DFT results

Task: estimate the r2SCANh result for In4Te3 (Pnnm) (lattice parameters and atomic positions from r2SCAN+rVV10).
Answer: computed energy gap 0.65 eV
Experiment gives it a band gap of 0.48 eV.

Task: estimate the DD-r2SCANH with spin-orbit coupling result for Ba3InS4Cl (I4/mcm) (on the r2SCAN+rVV10 structure).
Answer: computed energy gap 4.59 eV